Calculated properties

Cs1 Hg1 N3 O6 (R3), -3% equibiaxial strain in (0001); HSE06; cell parameter a: 7.689 Å; unit-cell edge length c: 9.965 Å; theoretical density: 4.604 g/cm^3; ⟨d$_{NN}$⟩: 1.525 Å; shortest bond length from Cs to its first coordination sphere: 3.134 Å; distance from Cs to its farthest first-shell neighbor: 3.368 Å [lab value: unstrained Cs1 Hg1 N3 O6 (R3): a = 7.83 Å (powder X-ray diffraction)]
In4SeS (R-3m); r2SCAN; near-Fermi-level density of states (DOS, window half-width ≈ 0.4 eV): 0.312 states/eV per atom
LiLa2RuO6 (P21/c), +2.4% biaxial strain in the (001) plane; TM; strong-absorption onset (α = 10 μm⁻¹): 2.009 eV; optical reflectance for 589 nm light: 31.09 %; real refractive index (589 nm): 3.340; k at 589 nm: 0.742; real refractive index (193 nm): 2.277; k at 193 nm: 1.299
Ag2CrS2F (P-3m1), spins tetrahedral; PBEsol; ⟨d$_{NN}$⟩: 2.439 Å
C2 Fe1 Sc1 (Amm2), under biaxial strain of +1.6% in the (001) plane, other dimensions fixed; LDA; orbital magnetic moment of the most magnetic element: 0.023 Bohr magnetons; strain energy per atom: 7.041 meV/atom; ⟨σ$_∥$⟩ (tension positive): 6.923 GPa
Cl4 Cs2 I2 Te1 (I4/m); PBEsol; V/N: 35.7 Å³ per atom
SnPb2Si13 (P-42m); PET-MAD-S 1.6 (machine-learned potential); ΔE$_f$: 0.20 eV/atom
Mn2FeGaN (P4/mmm); rMS-RPBEl; V/N: 11.7 Å³ per atom
C$_8$H$_7$BrO$_2$ (P$\bar{1}$); HSE06+D3(BJ); V/N: 10.7 Å³ per atom [lab value: volume = 10.70 Å³/atom (173 K, diffraction)]
Mo2Al3 (I4/mmm); PBEsol; near-Fermi-level density of states (DOS, window half-width ≈ 0.2 eV): 0.531 states/eV per atom
Al1 B1 In2 N4 (P$\bar{6}$m2); r2SCAN; V/N: 12.2 Å³ per atom
O6 S2 Sn1 (P$\bar{3}$m1); optB88-vdW (remark: doubtful); hole eff. mass (directional harmonic avg.): 2.475 m_0